PbZn3Te2Se2 in Cmm2, no. 35
functional: r2SCAN
hole effective mass mh* harmonically averaged over directions: 0.674 m_e
Γ-point frequency of the computational cell's topmost phonon branch: 205.7 cm^-1

chalcopyrite cadmium tin phosphide
functional: HLE16
theoretical minimum vertical band gap: 0.924 eV
measured: band gap 1.15 eV (chalcopyrite)

LiSrZrAu in F-43m, no. 216
functional: SCAN+rVV10
ΔEf: -0.10 eV/atom

CsAgAu2Se2 in C2/m, no. 12
functional: r2SCAN+D3(BJ)-ATM
ΔEf: -0.52 eV/atom

CaSrAgGa in F-43m, no. 216
functional: PBEsol
compression modulus: 38 GPa

MoCu2Ag in P4/mmm, no. 123
functional: MACE-MPA-0 (machine-learned potential)
remark: without LO-TO splitting
highest-frequency Γ mode without LO–TO splitting: 200 cm^-1

BaCa2PAs in P4mm, no. 99
functional: PBEsol
ΔEf: -1.01 eV/atom

NiTeSe in P3m1, no. 156
functional: HSE06
density of states within about 0.2 eV of the Fermi energy: 0.311 states/eV per atom
mean Fermi speed: 6.054 10⁵ m/s

cobalt digermanide (CoGe2) in Cmce, no. 64, +1.5% equibiaxial strain in (001), other strain components zero
functional: PBEsol
remark: without LO-TO splitting
highest-frequency Γ mode without LO–TO splitting: 280 cm^-1

3R-MoSe2 in R3m, +0.75% uniaxial strain along [11-20]
functional: HSE06+D3(BJ)
theoretical band gap: 1.37 eV
measured: MoSe2 (3-layer polytype, R3m): optical gap 1.4 eV (nanostructure, 2 layers, 4 K, photoluminescence)

sodium tetrafluoroaurate (NaAuF4) in I4/mcm, no. 140
functional: r2SCAN+D3(BJ)
low-frequency dielectric constant: 4.8

SrPt3O6 in Cmmm, no. 65
functional: PBEsol
compression modulus: 198 GPa

LaPdGe2Si in I4mm, no. 107
functional: OFR2
average volume per atom: 19.2 Å^3/atom

BeZnBr4 in I222, no. 23
functional: PBEsol+D3(BJ)
remark: doubtful: it includes the strain energy of another functional's geometry
ΔEf: -1.12 eV/atom

MgZr3 in Pmmn
functional: r2SCAN
ΔEf: 0.04 eV/atom

Pb5S2Se2Te in R3m, no. 160
functional: LDA
remark: doubtful: the gap is so narrow that the bands may be crossed or inverted
theoretical band gap: 0.13 eV

Zr3Sn in P6_3/mmc, no. 194
functional: HSE06
ΔEf: -0.40 eV/atom

In5N2PAs2 in Cm, no. 8
functional: PET-OMat-S (machine-learned potential)
remark: without LO-TO splitting
highest-frequency Γ mode without LO–TO splitting: 471 cm^-1

B1 strontium oxide, +2.4% isotropic strain within the (110) plane
functional: rigid-ion Morse (force field)
total energy per atom referenced to zero strain: 8.104 meV/atom
average in-plane normal stress (+ tensile, − compressive): 3.081 GPa

FeRu3Cu2Al6 in I4mm, no. 107
functional: PET-OMat-S (machine-learned potential)
polycrystalline shear wave velocity: 3.628 km s⁻¹
Debye temperature ΘD from the average sound velocity: 507.9 K

InGa2N2As in Imm2
functional: PBEsol
lowest zone-center optical phonon frequency (negative if imaginary): 74.96 cm^-1

LaYInZn in F-43m, no. 216
functional: AM05
ΔEf: -0.39 eV/atom

rock-salt zinc oxide, ε_[001] = +1.5%, uniaxial
functional: PET-OMat-S+D3(BJ) (machine-learned potential)
average volume per atom: 10.0 Å^3/atom
measured: unstrained ZnO (P63mc): volume 11.90 Å³/atom (298 K, diffraction)

Rb2CdZnSb2 in P-6m2, no. 187
functional: PET-MAD-S 1.6+D3(BJ) (machine-learned potential)
remark: without LO-TO splitting
highest-frequency Γ mode without LO–TO splitting: 192 cm^-1

ordered AlP0.5As0.5 in R3m, no. 160, +2.25% isotropic strain within the (0001) plane
functional: r2SCAN
total energy per atom referenced to zero strain: 12.32 meV/atom
average in-plane normal stress (+ tensile, − compressive): 3.933 GPa

HgZn4S2Te3 in R3m, no. 160
functional: Stillinger-Weber (force field)
elastic constant C44: 22.79 GPa
Poisson's ratio (Voigt–Reuss–Hill average): 0.344
aggregate compressional wave velocity VP: 4.468 km s⁻¹
polycrystalline shear wave velocity: 2.181 km s⁻¹
Debye temperature ΘD from the average sound velocity: 247.2 K

In2GaAsP2 in Imm2
functional: r2SCAN
density ρ: 4.894 g/cm3
nearest-neighbor distance averaged over all atoms: 2.445 Å
lattice parameter a: 4.115 Å
b lattice parameter: 12.31 Å
c: 5.841 Å
mean P-site bond distance (CN = 4): 2.506 Å

Sr2Se3 in I41md, at 4 GPa
functional: BLYP
average volume per atom: 27.8 Å^3/atom

ordered ZnSe0.5Te0.5 in Pmc2_1, no. 26
functional: LDA
hole effective mass mh* harmonically averaged over directions: 0.212 m_e

Ba4N2HBr in R-3m, -1.5% biaxial strain in the (0001) plane
functional: r2SCANh+SOC
theoretical minimum vertical band gap: 1.993 eV

IrRhZnAl in F-43m, no. 216, -1.6% isotropic strain within the (110) plane
functional: r2SCAN
density ρ: 12.32 g/cm3
nearest-neighbor distance averaged over all atoms: 2.544 Å
shortest Al–neighbor distance in the first coordination shell: 2.542 Å
maximum first-shell Al–neighbour separation r_max: 2.597 Å
strain component in the direction normal to (110): 1.181 %

In4GaAl3As8 in P-4m2, no. 115
functional: PBEsol
compression modulus: 63 GPa